DFT results

TiHfCN (P4/mmm) by LDA → density of states N(E) averaged over approximately E<sub>F</sub> ± 0.2 eV 0.279 states/eV per atom, avg. Fermi velocity v<sub>F</sub> 6.951 10⁵ m/s
cubic boron arsenide, +3.6% uniaxial strain along [111], other dimensions held by GFN1-xTB (tight binding) → computed bandgap 1.21 eV; vs experiment: unstrained BAs (F-43m): band gap 1.8 eV (approximate value)
2H-silicon carbide, started as wurtzite by GFN1-xTB (tight binding) → relative energy E<sub>rel</sub> vs. the P63mc (form 1) polymorph 26.67 meV atom⁻¹
rock-salt barium sulfide by LDA → computed smallest direct gap 2.141 eV; vs experiment: smallest direct gap 3.94 eV (NaCl type, single crystal, 2 K, direct gap at X point)
Ga<sub>2</sub>BP<sub>3</sub> (P3m1) by PBE+D3 → E<sub>form</sub> -0.26 eV/atom
Rb (Fm-3m) by AM05 → density of states N(E) averaged over approximately E<sub>F</sub> ± 0.2 eV 0.750 states/eV per atom, avg. Fermi velocity v<sub>F</sub> 7.966 10⁵ m/s, Drude ħω_p (rms average over x, y and z) 4.301 eV, directionally averaged resistivity–mean free path product 22.44 10⁻¹⁶ Ω m², structural energy difference ΔE relative to the bcc phase 29.51 meV atom⁻¹; vs experiment: Rb (Im-3m): plasma energy 3.65 eV (from optical plasma edge, core polarisation neglected)
TiP-type zirconium monoarsenide, +1.2% biaxial strain in the (0001) plane by PBEsol → lattice parameter along the a axis 3.826 Å, unit-cell parameter c 12.69 Å, theoretical density 6.859 g/cc, mean nearest-neighbor separation 2.688 Å, shortest Zr–neighbor distance in the first coordination shell 2.655 Å, longest Zr bond length in the first coordination shell 2.787 Å; vs experiment: unstrained ZrAs (hexagonal, P63/mmc): a = 3.8, c = 12.87 Å
In<sub>4</sub>P<sub>3</sub>As (P-4m2) by PBEsol → computed smallest direct gap 0.296 eV
Nb2AlC MAX phase (P63/mmc), +3.6% uniaxial strain along [0001] by r²SCAN → computed bandgap 0.00 eV; vs experiment: unstrained Nb2AlC (MAX phase, P63/mmc): band gap 0 eV (a metal, no gap)
t-zirconia, at 5 GPa by SCAN → computed smallest direct gap 4.731 eV; vs experiment: ZrO2 (tetragonal, P42/nmc): smallest direct gap 5.87 eV (film, nanostructure, 5 nm layers in Al2O3 nanolaminate, Al2O3 absorption subtracted, optical transmission and reflection)
hcp lutetium by PBEsol → lowest zone-center optical phonon frequency (negative if imaginary) 73.12 cm-1, ρ<sub>ab</sub> (phonon-limited, 300 K) 53.45 micro-ohm cm, phonon-limited resistivity along the c axis at 300 K 24.68 micro-ohm cm, EPC constant λ 0.574, mean free path of electrons at 300 K 2.685 nm; vs experiment: resistivity 76.6 μΩ cm (in the basal plane, 295 K, handbook value), resistivity 34.7 μΩ cm (along c, 295 K, handbook value), electron–phonon coupling constant 0.31
Hf2Au (I4/mmm) by PBEsol → ρλ figure of merit for basal-plane transport 19.03 10⁻¹⁶ Ω m², ρ × λ parallel to the c axis 21.65 10⁻¹⁶ Ω m²
BaGaSiH (Cm) by LDA → volume 19.4 Å^3/atom; vs experiment: BaGaSiH (P3m1): volume 21.11 Å³/atom (diffraction)
B2 AuZn (Pm-3m), +1% uniaxial strain along [111], other dimensions held by PBE+D3 → ρλ figure of merit for basal-plane transport 8.367 10⁻¹⁶ Ω m², ρ × λ parallel to the c axis 8.124 10⁻¹⁶ Ω m², total energy per atom referenced to zero strain 0.730 meV atom⁻¹, uniaxial normal stress (compression negative) 1.554 GPa
hcp hafnium, +1.5% shear strain between [0001] and [11-20] by PET-OMAD-S (machine-learned potential) → total energy per atom referenced to zero strain 0.584 meV atom⁻¹, shear stress τ 0.594 GPa
Nb3Sb (Pm-3n) by PBEsol (remark: doubtful) → density of states N(E) averaged over approximately E<sub>F</sub> ± 0.2 eV 0.467 states/eV per atom